Simulation summary

* MnRh4Zn2Ge (P4/mmm): r2SCAN meta-GGA mean atomic volume 13.5 Å³/atom
* Na4MgGe2Se6 (C2): r2SCAN meta-GGA mean atomic volume 24.3 Å³/atom
* elpasolite Rb2NaScF6: r2SCAN meta-GGA mean atomic volume 15.7 Å³/atom
* Rb3VO2S2 (Fmm2): r²SCAN+rVV10 mean atomic volume 26.1 Å³/atom
* Cr2MnCo5 (I4/mmm): r2SCAN meta-GGA mean atomic volume 11.8 Å³/atom
* Mn2AlC (P63/mmc): r2SCAN meta-GGA mean atomic volume 11.3 Å³/atom
* BaPtF (R-3m): r2SCAN meta-GGA mean atomic volume 23.1 Å³/atom
* Li4CoO4 (P-1): r²SCAN+U mean atomic volume 9.8 Å³/atom
* Pt2HfSn (Cmcm): r2SCAN meta-GGA mean atomic volume 18.8 Å³/atom
* PdGaAl (I4mm): r2SCAN meta-GGA mean atomic volume 15.0 Å³/atom
* Ca2AsPO7 (Cm): r2SCAN meta-GGA mean atomic volume 13.7 Å³/atom
* SrPtRuO6 (P312): r2SCAN meta-GGA mean atomic volume 13.9 Å³/atom
* Sc3Mg2Cu2 (Cmmm): r2SCAN meta-GGA mean atomic volume 20.0 Å³/atom
* AgCrF4 (Cmmm): r²SCAN+U mean atomic volume 14.2 Å³/atom
* CaY2Au4Zn (R-3m): r2SCAN meta-GGA mean atomic volume 21.3 Å³/atom
* U2Re3Si5 (P4/mnc): r2SCAN meta-GGA mean atomic volume 16.5 Å³/atom
* EuHfAs2 (R-3m): r2SCAN meta-GGA mean atomic volume 23.4 Å³/atom
* Ba2Ag5Au12 (R-3m): r2SCAN meta-GGA mean atomic volume 20.4 Å³/atom
* Y4RuAg (F-43m): r2SCAN meta-GGA mean atomic volume 25.6 Å³/atom
* BaMgZnSn2 (I-4m2): r2SCAN meta-GGA mean atomic volume 27.7 Å³/atom
* Y3PtAgAuIn3 (P-6): r2SCAN meta-GGA mean atomic volume 22.4 Å³/atom
* Hf3Ir3GaGe2 (P-62m): r2SCAN meta-GGA mean atomic volume 16.4 Å³/atom
* Pd3Bi (Pmmn): r2SCAN meta-GGA mean atomic volume 17.3 Å³/atom
* ScZrTi2Bi2 (I4mm): r2SCAN meta-GGA mean atomic volume 22.1 Å³/atom
* Al2PuAmO6 (Cm): r2SCAN meta-GGA mean atomic volume 10.6 Å³/atom
* NbRu2Pd (P4/mmm): r2SCAN meta-GGA mean atomic volume 14.7 Å³/atom
* ZrMn5Al7 (Cm): r2SCAN meta-GGA mean atomic volume 14.9 Å³/atom
* TbCr4Al8 (I4/mmm): r2SCAN meta-GGA mean atomic volume 16.2 Å³/atom
* Ca2Al3Si (R-3m): r2SCAN meta-GGA mean atomic volume 20.2 Å³/atom
* Mg9InAl2 (P4/mmm): r2SCAN meta-GGA mean atomic volume 21.2 Å³/atom
* NaCrCl4 (C2/c): r²SCAN+U+rVV10 mean atomic volume 23.6 Å³/atom
* K3NaFeCl6 (C2/c): r²SCAN+U+rVV10 mean atomic volume 25.4 Å³/atom; vs measured: K3NaFeCl6 (R-3c): volume 26.34 Å³/atom (293 K, diffraction)